Simulation summary

Formula; Symmetry; System; Method; Remark; Result; measured
ScIn2N3; P3m1; +2% biaxial strain in the (0001) plane; PBEsol on HSE06 bands + SOC; -; "electron mobility (directional average, 300 K) 1415 cm²/Vs; 300 K electron mobility averaged within the strain plane 1610 cm²/Vs; μ_n (300 K, normal to strain plane) 1024 cm²/Vs; μ_h (300 K, directional average) 32.33 cm²/Vs; average hole mobility in the strained plane at 300 K 46.67 cm²/Vs; hole mobility μ_h normal to the plane of strain at 300 K 3.650 cm²/Vs"; -
Au₃Cu₅; Cmmm, #65; ε_biax = -1.2% in the (001) plane; GGA-PBEsol; -; min. optical phonon freq. at Γ (imag. as negative) 60.21 1/cm; -
Ca₂HfN₄Nb; P2/m, #10; -; r²SCAN; -; formation energy from the elements -1.6 eV atom⁻¹; -
AuTiZn₂; P4/mmm, #123; -; r²SCAN; -; formation energy from the elements -0.2 eV atom⁻¹; -
S₂Se₄Zr₃; R3, #146; uniaxial [0001] strain of +2%, laterally clamped; PET-OMat-S+D3(BJ) (machine-learned potential); -; "energy difference ΔE with respect to the unstrained lattice 1.400 meV/atom; uniaxial stress (tension positive) 0.885 GPa"; -
ScGaAl2N4; P3m1; -; WC; -; average volume per atom 12 Å³ per atom; -
BrI₂Rb₃; P3̄m1, #164; using the K₃BrI₂ cell parameters; HSE; -; "⟨d_NN⟩ 3.467 Å; avg. NN distance at the Rb site (6 neighbors) 3.495 Å"; -
Co₃IrNb₄; I4/mmm, #139; -1.5% [110] uniaxial strain; GGA-PBEsol; -; min. optical phonon freq. at Γ (imag. as negative) 55.89 1/cm; -
Co₂MnPd; P4mm, #99; under 9 GPa pressure; r2SCAN+rVV10; -; average volume per atom 12 Å³ per atom; -
CoMnRhTi₃; I4/mmm, #139; -; MGGAC; -; magnetic moment per atom 0.2 μB per atom; -
ScPO₄ (scandium(III) phosphate); P2₁/c, #14; using the ScSbO₄ cell parameters; MGGAC; -; computed band-gap energy 3.1 eV; unstrained ScPO4 (I41/amd): band gap = 7.2 eV
T′-phase lanthanum copper oxide; -; ε_biax = +3% in the (110) plane; OFR2; -; computed band-gap energy 0.0 eV; -
AlAu; P4/nmm, #129; -; r²SCAN; -; average volume per atom 17 Å³ per atom; -
A15 vanadium-gallium; Pm3̄n, #223; [110], [001] shear strain component = +5.4%; r²SCAN; without LO-TO splitting; maximum zone-center phonon frequency (no LO-TO splitting) 267 1/cm; -
Al₃P₂Sb; Imm2, #44; -; HSE03; -; computed band-gap energy 1.1 eV; -
orthorhombic silicon(IV) sulfide; -; -1.5% [100] uniaxial strain; optPBE-vdW; without LO-TO splitting; maximum zone-center phonon frequency (no LO-TO splitting) 594 1/cm; unstrained SiS2 (bulk chain structure of edge-sharing tetrahedra, Ibam): highest zone-centre phonon = 630 cm⁻¹ (Raman)
BiF₆HgK; P6̄, #174; -; HSE; -; computed band-gap energy 4.8 eV; -
HfGe₂ (hafnium digermanide); Cmcm, #63; ε_biax = -1.5% in the (001) plane; PET-MAD-S 1.6 (machine-learned potential); without LO-TO splitting; maximum zone-center phonon frequency (no LO-TO splitting) 245 1/cm; -
LuO₃Y; R32, #155; -; GGA-PBEsol; -; average volume per atom 14 Å³ per atom; -
Rh3Al5; Cmm2; -; SOGGA; -; near-Fermi-level density of states (DOS, window half-width ≈ 0.2 eV) 0.429 states/eV per atom; -
CuMo₂Ti₃; P4/mmm, #123; -; GGA-PBEsol; without LO-TO splitting; maximum zone-center phonon frequency (no LO-TO splitting) 288 1/cm; -
A15 SnV₃; Pm3̄n, #223; ε_biax = -0.5% in the (001) plane; DFT-LDA; -; "near-Fermi-level density of states (DOS, window half-width ≈ 0.2 eV) 1.558 states/eV per atom; energy difference ΔE with respect to the unstrained lattice -0.313 meV/atom; mean in-plane stress σ_∥ (positive = tensile) -0.119 GPa"; -
Ge₃Sn; R3̄m, #166; -; SevenNet-l3i5 (machine-learned potential); without LO-TO splitting; maximum zone-center phonon frequency (no LO-TO splitting) 220 1/cm; -
Cr₄NbTi; F4̄3m, #216; -; TPSS; -; near-Fermi-level density of states (DOS, window half-width ≈ 0.2 eV) 0.669 states/eV per atom; -